DFT results

With DFT (r2SCAN), we obtain for NiVF6 [R-3, No. 148] (remark: not the ground state) a magnetization M of 0.38 μB/atom. As measured, Ca2CrSbO6 (P21/c) has a saturation moment per atom of 0.235 μB (polycrystal, 2 K, magnetization). Calculations on Ca2CrSbO6 [C2/m, No. 12] (parallel spins) with optB86b-vdW+U yield a magnetization M of 0.30 μB/atom. Calculations on C4H12Br4CuN2 [C2/c, No. 15] (at 9 GPa) with r²SCAN+SOC yield a magnetization M of 0.04 μB/atom. With PBEsol+SOC, we obtain for CrFe5Zn2 [I4/mmm, No. 139] (remark: doubtful) a magnetization M of 0.64 μB/atom. Calculations on FeGa [Pm-3m, No. 221] (in the AgGa lattice) with r²SCAN+SOC yield a magnetization M of 1.52 μB/atom. With mBEEF, we obtain for PuIn3 [Pm-3m] a magnetization M of 0.00 μB/atom. With BLYP, we obtain for RuPtCoAl3 [P4mm] (+3% biaxial strain in the (001) plane) a magnetization M of 0.05 μB/atom. Calculations on CaFe2BiO6 [R3, No. 146] (FM spin arrangement) with hybrid DFT (HSE06) yield a magnetization M of 0.90 μB/atom. Calculations on FeMnO3 [P2_1/m, No. 11] with DFT (PBEsol) yield a magnetization M of 1.40 μB/atom. Calculations on Mn2CuAu3 [Cmmm, No. 65] (shear strain of +3.6% between the [001] and [100] directions) with DFT (PBEsol) yield a magnetization M of 0.00 μB/atom. Calculations on CrGaAl2 [I4/mmm, No. 139] with PBEsol+SOC yield a magnetization M of 0.00 μB/atom. Calculations on tetragonal MnN with LAK yield a magnetization M of 0.00 μB/atom. With DFT (PBEsol), we obtain for MgMn4Ga3 [R-3m, No. 166] a magnetization M of 1.08 μB/atom. Calculations on Tl2MnSiTe4 [I-42m, No. 121] with MS-B86bl yield a magnetization M of 0.00 μB/atom. With MS1, we obtain for UIrGe2 [Immm, No. 71] a magnetization M of 0.51 μB/atom. With DFT-LDA, we obtain for UFeAl [P-62m, No. 189] a magnetization M of 0.00 μB/atom.